{"formula": "lanthanum scandate", "sg": "P3m1, No. 156", "xc": "RPBE", "electron effective mass [electron masses]": 1.06}
{"formula": "ilmenite-type LiNbO3", "sg": "R-3", "case": "-0.75% biaxial strain in the (0001) plane", "expt.": "unstrained LiNbO3 (R-3): volume = 11.26 Å³/atom (diffraction)", "xc": "DFT-PBEsol", "volume [Å³ per atom]": 10.9}
{"formula": "Zn3Au3Si2", "sg": "Pmmm", "case": "at 8 GPa", "xc": "DFT-PBE", "remark": "doubtful: the k-mesh, or the interpolation on it, may be too coarse", "density of states within about 0.2 eV of the Fermi level [states/eV per atom]": 0.353}
{"formula": "HfTi4N5", "sg": "R-3m, No. 166", "case": "uniaxial ε_[11-20] = +1.5%, ε_⊥ = 0", "xc": "SevenNet-l3i5 (machine-learned potential)", "energy relative to the unstrained cell [meV/atom]": 3.015, "uniaxial stress, positive in tension [GPa]": 6.337}